First-principles data

When a (010) slab of cotunnite-type BaH2 (10.3 Å film) is calculated with optB88-vdW, the ionization potential is 3.89 eV.
When a (010) slab of orthorhombic AsIn3PSb [Imm2, no. 44] (8.7 Å film) is calculated with HSE03, the ionization potential is 4.96 eV.
We ran DFT-PBEsol on a (11-20) slab of trigonal CSSc2 [P3m1, no. 156] (5.7 Å film) and found that its ionization potential is 3.29 eV.
When the (11-20) surface of Al5P2As3 [R3m] (6.0 Å film) is calculated with DFT-PBE, the ionization potential is 5.42 eV.
We ran DFT-PBEsol on the (100) surface of tetragonal LaOCl [P4/nmm] (6.1 Å film) and found that its ionization potential is 5.38 eV.
When a (100) slab of orthorhombic Al2As2GaP [Imm2, no. 44] (9.9 Å film) is calculated with HSE06@PBE, the ionization potential is 5.69 eV.
We ran DFT-PBEsol on a (010) slab of monoclinic AsGa3PSb [Cm, no. 8] (6.2 Å film) and found that its ionization potential is 4.95 eV.
We ran DFT (LDA) on a (11-20) slab of trigonal As2Ga2InSb [P3m1, no. 156] (6.4 Å film) and found that its ionization potential is 4.99 eV.
We ran PBEsol+D3(BJ) on the (11-20) surface of HgInAlO4 [R3m] (8.4 Å film) and found that its ionization potential is 6.11 eV.
When a (11-20) slab of rhombohedral BiGa2P [R3m, no. 160] (4.2 Å film) is calculated with AM05, the ionization potential is 4.75 eV.
We ran hybrid DFT (HSE06) on a nanosheet of ordered CrCl1.5Br1.5 (remark: doubtful) and found that its ionization potential is 7.61 eV.
When a (11-20) slab of rhombohedral ordered In0.2Ga0.8Sb [R3m, no. 160] (6.6 Å film) is calculated with DFT-PBE, the ionization potential is 4.56 eV.
When a (010) slab of monoclinic AlGaInN3 [Cm, no. 8] (14.7 Å film) is calculated with DFT (LDA), the ionization potential is 5.51 eV.
When a (110) slab of tetragonal GeS2 [I-42d, no. 122] (9.8 Å film) is calculated with PBEsol+D3(BJ), the ionization potential is 6.62 eV.
We ran DFT (LDA) on a (001) slab of cubic GeO2 [Pa-3, no. 205] (9.5 Å film) and found that its ionization potential is 7.75 eV.
We ran PBE+D3(BJ) on a sheet of 4H-SnS2 [P63mc] (4 layers) (remark: doubtful) and found that its ionization potential is 6.61 eV. As measured, SnS2 (P-3m1) has an ionisation energy of 6.44 eV (single crystal, 300 K, slight surface contamination, possible band bending, XPS).
When a (10-10) slab of trigonal Al6As5Sb [P31m, no. 157] (18.3 Å film) is calculated with DFT-PBE, the ionization potential is 5.00 eV.
When a nanosheet of rhombohedral GaInSSe [R3m, no. 160] (4 layers) is calculated with r2SCAN+D3(BJ) (remark: doubtful), the ionization potential is 6.42 eV.
When a (10-10) slab of hexagonal GaN (11.0 Å film) is calculated with PBE+D4, the ionization potential is 5.64 eV. Measurements on GaN (P63mc) find an ionisation energy of 7.5 eV (p-type; sum of electron affinity and band gap).
When a (11-20) slab of rhombohedral CdHgSeTe [R3m, no. 160] (8.9 Å film) is calculated with DFT-PBEsol, the ionization potential is 5.28 eV.
We ran revPBE on a (110) slab of zinc-blende CdTe (6.9 Å film) and found that its ionization potential is 5.13 eV. Experimentally, it has an ionisation energy of 5.8 eV ((110) face).
When a (11-20) slab of rhombohedral AgClGaSb [R3m, no. 160] (8.7 Å film) is calculated with HSE06+D3(BJ), the ionization potential is 5.64 eV.
We ran revPBE on a nanosheet of rhombohedral S3Sb2 [R-3m, no. 166] (1 layer) and found that its ionization potential is 5.73 eV.
When a (110) slab of orthorhombic tridymite (O2Si) [C2221, no. 20] (13.1 Å film) is calculated with HSE06@PBE, the ionization potential is 7.82 eV. Experimentally, O2Si (amorphous) has an ionisation energy of 9.4 eV.
We ran DFT-PBE on a (11-20) slab of rhombohedral AsGaInP [R3m, no. 160] (10.4 Å film) and found that its ionization potential is 5.07 eV.
We ran hybrid DFT (HSE06) on a (010) slab of monoclinic BiGe2SbTe5 [Cm, no. 8] (6.1 Å film) and found that its ionization potential is 4.63 eV.
When a (100) slab of orthorhombic ordered Ga0.2Al0.8As [Imm2, no. 44] (8.0 Å film) is calculated with rSCAN, the ionization potential is 5.62 eV.
When a (010)-oriented slab of O5Ta2 (about 13 Å thick) is calculated with DFT-PBE, the ionization potential is 5.49 eV.
We ran HSE06@PBE on a (010) slab of monoclinic Al2GaLi3O6 [C2/m, no. 12] (12.8 Å film) and found that its ionization potential is 7.29 eV.
We ran DFT-PBE on a (0001)-oriented slab of BiRb3 (about 12 Å thick, with Cs for the outermost Rb) and found that its ionization potential is 1.94 eV.
When a (010) slab of orthorhombic InN3ScY [Imm2, no. 44] (4.7 Å film) is calculated with DFT (r2SCAN), the ionization potential is 3.90 eV.
When a nanosheet of beta-InSe (2 layers) is calculated with HSE06@PBE, the ionization potential is 6.02 eV.